Computed values

Q: What does WC give for WMo in P4/mmm?
A: The N(E) within ~0.2 eV of EF is 0.542 states/eV per atom.

Q: What does PET-MAD-S 1.6 (machine-learned potential) give for orthorhombic TaNbAsP in Imm2?
A: The atomic volume is 16.7 Å³ per atom.

Q: What does PBEsol give for In substituting for Ga in ThGa2 in I41/amd (under +1.6% of biaxial strain in the (001) plane, 5% In)?
A: The calculated E_gap (HOMO-LUMO) is 0.000 eV.

Q: What does MS2 give for the (112̄0) surface plane of trigonal CuInSSe in P3m1 (8.0 Å thick film)?
A: The electron affinity (EA) is 4.41 eV.

Q: What does PBE give for the (112̄0) surface plane of WC-type TaC (4.5 Å thick film) (remark: doubtful: it includes the strain energy of another functional's geometry)?
A: The surface energy per unit area is 2.71 J m⁻².
In experiments on TaC (phase not stated), the mean surface energy is 1.29 J/m² (1373 K).

Q: What does SCAN give for a neutral titanium vacancy (V_Ti) (site 2 of 4) in orthorhombic HfTi₇Si₈ in Fmmm (32-atom supercell, referenced to the pure elements) (remark: doubtful: it includes the strain energy of another functional's geometry)?
A: The defect formation enthalpy ΔHf is 1.46 eV.

Q: What does HSE06@PBE give for the (110) surface plane of tetragonal K₂ClBr in P4/mmm (13.1 Å thick film)?
A: The VBM depth below vacuum is 7.03 eV.

Task: estimate the PBEsol result for tetragonal VTaO₄ in I4₁md.
Answer: formation energy from the elements -2.70 eV atom⁻¹

Q: What does PBE give for a (100) film of PdAg3 (about 10 Å thick, with Mg for the outermost Pd)?
A: The work function φ is 3.96 eV.

Q: What does r2SCAN+SOC give for the (010) surface plane of orthorhombic W₃GeSi₅ in Fmm2 (13.7 Å thick film)?
A: The N(E) within ~0.2 eV of EF is 0.388 states/eV per atom.

Q: What does PET-OMat-S (machine-learned potential) give for orthorhombic PtPdGe₂ in Pmc2₁?
A: The formation energy from the elements is -0.46 eV atom⁻¹.

Q: What does PBE give for YAlO3 in R32?
A: The static εr is 18.9.
Experimentally, YAlO3 (orthorhombic, Pnma) has a static permittivity of 16 (at 1 MHz).

Task: estimate the PBE result for the (110) surface of TiGeSi in F222 (4.3 Å film).
Answer: surface energy per unit area 1.64 J m⁻²

Task: estimate the r2SCAN result for the (112̄0) surface plane of rhombohedral PbZnS₂ in R3m (7.8 Å thick film).
Answer: surface energy per unit area 0.31 J m⁻²

Task: estimate the r2SCAN result for trigonal Mo₄Cr₄CN₇ in P3m1 (remark: doubtful).
Answer: N(E) within ~0.4 eV of EF 0.544 states/eV per atom

Q: What does SevenNet-0+D3(BJ) (machine-learned potential) give for the (112̄0) surface plane of hexagonal AgCuGa₂O₄ in P6̄m2 (7.5 Å thick film)?
A: The surface energy per unit area is 1.19 J m⁻².

Q: What does PBE give for the (100) surface of TiNb in Cmmm (4.9 Å film)?
A: The mean nearest-neighbour distance is 2.738 Å, the film thickness t from the outermost nuclear positions is 3.006 Å and the shortest interatomic distance is 2.725 Å.

Q: What does r2SCAN+rVV10 give for trigonal Al₂Cu in P3̄m1 (remark: doubtful)?
A: The mean carrier speed at the Fermi energy is 9.596 10⁵ m/s.

Q: What does HSE06@PBE give for orthorhombic Cs₂SnBr₂I₄ in Imm2?
A: The calculated bandgap is 1.00 eV.
Experimentally, Cs2SnBr2I4 (alloy, Fm-3m) has a band gap of 1.4 eV (film, from diffuse reflectance spectra).

Q: What does PBE give for a (010) film of AgAl3 (about 12 Å thick ({110} on the underlying cubic axes), with Cu for the outermost Ag) (remark: doubtful)?
A: The N(E) within ~0.2 eV of EF is 0.489 states/eV per atom.

Q: What does PBE give for hexagonal BiSbNi₂ in P6̄m2?
A: The atomic volume is 18.9 Å³ per atom.

Task: estimate the PET-OMat-S (machine-learned potential) result for a two-dimensional (2D) nanosheet of monoclinic CoC₂N₂S₂ in C2/m (1 ML) (remark: doubtful: it includes the strain energy of another functional's geometry).
Answer: formation energy from the elements 0.12 eV atom⁻¹

Task: estimate the PBE result for the (010) surface plane of monoclinic Ga₂Al₃ in C2/m (5.9 Å thick film).
Answer: calculated bandgap 0.00 eV

Q: What does r2SCAN+rVV10 give for monoclinic LiCoF₄ in P2₁/c (remark: not the ground state)?
A: The largest on-site spin moment is 3.055 Bohr magnetons.
Experiment gives it an ordered moment of 3.62 μB (for Co, 2 K, neutron powder diffraction).